Computed values

HSE06 gives CaGe4O9 (space group C2, #5) a calculated band gap of 5.18 eV.
PBEsol predicts that LaAgMo2O8 (space group I-4) has a calculated band gap of 2.38 eV.
HISS predicts that MgHg2S3 (space group Imm2, #44) has a calculated band gap of 1.92 eV.
In the lab, Ag2CdSiS4 (Pmn21) shows a band gap of 2.56 eV (powder, diffuse reflectance). HSE06 gives Ag2CdSiS4 (space group Pmn2_1, #31) a calculated band gap of 2.21 eV.
As measured, Ba3SiO (orthorhombic inverse perovskite, Pnma) has a band gap of 0.62 eV (ceramic, 300 K, diffuse reflectance). r2SCAN+rVV10 gives Ba3SiO (space group Imma, #74) a calculated band gap of 0.17 eV.
AM05 gives AgNa2LaI6 (space group R3, #146) a calculated band gap of 2.65 eV.
evGW0@r2SCAN predicts that ordered Sr0.5Ca0.5O (space group P4/mmm, #123) has a calculated band gap of 5.99 eV.
HSEsol gives WTi2SiC4 (space group P3m1) a calculated band gap of 0.00 eV.
HSE06 predicts that BaCdPH (space group P6_3mc, #186) (on the lattice of BaCaPH) has a calculated band gap of 1.16 eV.
PBEsol+DMFT gives CdMnCr4Se8 (space group F-43m, #216) a calculated band gap of 0.99 eV.
HSE06 predicts that W3Rh (space group Pm-3m) has a calculated band gap of 0.00 eV.
GAM gives TaTi2MoCo2 (space group Fmm2, #42) a calculated band gap of 0.00 eV.
HISS predicts that Au5InF8 (space group I-4, #82) (on the lattice of Ag5InF8) (remark: doubtful) has a calculated band gap of 0.52 eV.
When ZrSiO4 (I41/amd) is measured, the band gap is 6.5 eV (body-centred tetragonal, approximate experimental value). HSE06 predicts that zirconium silicate (ZrSiO4) (space group I4_1/amd, #141) has a calculated band gap of 6.45 eV.
In the lab, ZrO2 (phase not stated) at ambient pressure shows a band gap of 5.6 eV (nominal reported gap). HSEsol predicts that rutile-type zirconia (space group P4_2/mnm, #136) (at 2 GPa) has a calculated band gap of 5.25 eV.
r2SCAN gives IrRhAl2 (space group Cmme, #67) a calculated band gap of 0.00 eV.
PBEsol predicts that Rh3Ga (space group Fmmm) has a calculated band gap of 0.00 eV.
r2SCAN gives Ta2AgCu (space group P4mm) a calculated band gap of 0.00 eV.
HSE06 predicts that HfNbSe2Te2 (space group P-3m1, #164) has a calculated band gap of 0.00 eV.
SCAN+rVV10 gives GaAl3AsBi3 (space group P3m1, #156) a calculated band gap of 0.00 eV.
r2SCAN+D3(BJ)-ATM predicts that Na2HOCl (space group P2_1/m, #11) has a calculated band gap of 4.77 eV.
HSE06 predicts that Sc2Pt3Zn (space group P-3m1, #164) has a calculated band gap of 0.00 eV.
DD-r2SCANH gives CsKCa2P2 (space group P4mm, #99) a calculated band gap of 2.67 eV.
r2SCAN gives MgCdZn2Te4 (space group I-42m, #121) a calculated band gap of 1.79 eV.